Computed values

Mo7Tc in P4/mmm, No. 123 by PBEsol with the coupling to phonons => electronic specific heat coefficient γ 29.24 mJ/(mol K²)
B2BaO7Sb2 in P6_3/m, No. 176 by r²SCAN+rVV10 => shear modulus 18 GPa, elastic modulus 49 GPa
Cu2Ta3 in I4/mmm, No. 139 by r2SCAN => mean atomic volume 15.6 A^3/atom
AlS in R3m, No. 160 by HSE06 => theoretical minimum direct band gap 3.34 eV
OSc2Se2 in C2/m, No. 12 by r2SCAN => a-axis lattice thermal conductivity at 300 K (r2SCAN, phonon BTE) 5.95 W m⁻¹ K⁻¹, BTE-calculated b-direction phonon thermal conductivity κph at 300 K in r2SCAN 10.74 W m⁻¹ K⁻¹, κph ∥ c (300 K, BTE, r2SCAN) 4.29 W m⁻¹ K⁻¹, thermal-conductivity-weighted median phonon mean free path at 300 K from r2SCAN BTE calculations 34.9 nm, isotopically pure average lattice thermal conductivity at 300 K (r2SCAN, BTE) 7.29 W m⁻¹ K⁻¹, relative weight of four-phonon processes in the scattering of heat-conducting phonons at 300 K (r2SCAN Boltzmann transport) 7.4 %
CrK2O3 in Cmc2_1, No. 36 by Meep, on r²SCAN+U with the gap of HSE06 => wire-grid polarizer extinction ratio at 248 nm 2.2 dB, transmittance of the wire-grid polariser at a wavelength of 248 nm 84 %
Li4PbO4 in Cmcm by AMSET (on r²SCAN's bands) => electron mobility in the photodiode 77.0 cm²/(V s), hole mobility in the photodiode 3.7 cm²/(V s)
AsBi3In4 in P-43m, No. 215 by r²SCAN+rVV10 => hyperbolic bandwidth 0.00 eV, chroma C* 0.0, CIE 1976 lightness (L*) 68, redness (a*) 0.00, b* color value (+ yellow, − blue) 0.0, planar-surface αs 57 %
Bi2CaTe4 in R-3m, No. 166 by HSE06 => theoretical band gap 1.08 eV
Bi2TeS2 in R3m by r²SCAN+rVV10 => static k value 62.3
BaMn3O38Ti18 in R-3, No. 148 by r²SCAN+U => ρ_calc 4.46 g/cm^3, energy relative to competing phases -1 meV atom⁻¹
BiNbTi2 in P4_2/mmc, No. 131 by r²SCAN+rVV10 (remark: with spin-orbit coupling) => energy relative to competing phases 72 meV atom⁻¹
LuNiO3 in Pnma, No. 62 by r2SCAN => largest atomic magnetic moment 1.33 Bohr magnetons, net magnetization 0.23 T, energy by which FM order is favored over the best competing order 12 meV per magnetic atom; vs observed: ordered moment 1.4 μB (for Ni, the larger of two Ni sites' moments, at 2 K, by neutron diffraction, on a powder)
Al2Ca3O6 in P1, No. 1 by r2SCAN => ρ_calc 2.73 g/cm^3, energy relative to competing phases 122 meV atom⁻¹, E_coh 5.94 eV atom⁻¹; vs observed: Al2Ca3O6 (Pa-3): density 3.03 g/cm³
Ga3KMg5 in Cmcm, No. 63 by r2SCAN => formation energy per atom -0.08 eV atom⁻¹
Pd4Si2Sr in Cmmm, No. 65, spin-orbit: if heavy by r2SCAN => electrical resistivity of a square nanowire 8 nm wide at 300 K (r2SCAN, with any SOC correction) 37.4 uOhm cm
F3LiV in R3c, No. 161 by r2SCAN (remark: the magnetic order is undecided) => largest atomic magnetic moment 2.27 Bohr magnetons, net magnetization 0.65 T, energy by which FM order is favored over the best competing order 1 meV per magnetic atom
Mo2O6V in P4_2/mnm, No. 136, gap: HSE06, wavelength: 193, period: 100, width: 30, height: 250 by Meep, on r²SCAN+U (remark: a lower bound) => wire-grid polarizer extinction ratio at 193 nm 60.9 dB
half-Heusler TiPdSn in F-43m by Boltzmann equation in r²SCAN => Wigner coherence term as a fraction of the total lattice thermal conductivity at 300 K (r2SCAN, Boltzmann transport) 0.49 %, max-to-min anisotropy ratio of the phonon thermal conductivity at 300 K from r²SCAN BTE calculations 1.00, r2SCAN phonon thermal conductivity κph in the direction of poorest heat conduction at 300 K 14.5 W m⁻¹ K⁻¹, average relative linewidth ⟨Γ/ω⟩ at 300 K from the r2SCAN phonon Boltzmann equation 0.57 %, average lattice thermal conductivity at 300 K from the Boltzmann transport equation with r2SCAN 14.55 W m⁻¹ K⁻¹
SiSe in Pnma by perturbation theory (r²SCAN) => electronic dielectric constant supplied to AMSET 15.0
orthorhombic perovskite InO3Pr by HSE06 (remark: 4f levels left out) => theoretical band gap 4.22 eV
In2MgSc5 in P4/mmm, No. 123 by r2SCAN => ρ_calc 4.34 g/cm^3, energy relative to competing phases 39 meV atom⁻¹, E_coh 3.66 eV atom⁻¹, total density of states (TDOS) at EF 0.60 per eV per atom
Ag3AsS4 in Pmn2_1, No. 31 by r2SCAN => ρ_calc 4.84 g/cm^3, energy relative to competing phases -2 meV atom⁻¹, E_coh 3.06 eV atom⁻¹
O2RbSc in R-3m, No. 166 by Boltzmann equation in r²SCAN => Wigner coherence term as a fraction of the total lattice thermal conductivity at 300 K (r2SCAN, Boltzmann transport) 2.22 %, max-to-min anisotropy ratio of the phonon thermal conductivity at 300 K from r²SCAN BTE calculations 1.62, lattice thermal conductivity along the least conductive direction at 300 K (BTE, r2SCAN) 6.07 W m⁻¹ K⁻¹, average relative linewidth ⟨Γ/ω⟩ at 300 K from the r2SCAN phonon Boltzmann equation 2.53 %, r²SCAN-calculated mean κph at 300 K 8.58 W m⁻¹ K⁻¹
sinoite (N2OSi2) by r²SCAN+rVV10 => formation energy per atom -1.87 eV atom⁻¹; vs observed: formation enthalpy -925 kJ/mol (sinoite, 298.15 K)
Ba3Fe2O6 in P2_1/c, No. 14 by r²SCAN+U => ρ_calc 4.65 g/cm^3, energy relative to competing phases 77 meV atom⁻¹
Ba2GeTe4 in P2_1/m, No. 11 by HSE06 => formation energy per atom -1.21 eV atom⁻¹
CaNbO4 in P2_1/c, No. 14, (11-2)-oriented surface by r2SCAN => surface energy 0.86 J m⁻²
Al2GeTe in I-42d, No. 122 by HSE06, of the electrons alone, at long wavelengths => birefringence δ 0.021, refractive index (RI) 3.143
HgLa3O2 in C2/m, No. 12, (40-1)-oriented surface by r2SCAN => surface energy 0.74 J m⁻²
Cu2Se2SnTe2Zn in P1, No. 1 by r²SCAN+rVV10 => formation energy per atom -0.35 eV atom⁻¹
Sc2(SO4)3 in R-3c by HSE06 => theoretical minimum direct band gap 6.60 eV, ρ_calc 2.48 g/cm^3, energy relative to competing phases -353 meV atom⁻¹; vs observed: Sc2(SO4)3 (R-3): density 2.579 g/cm³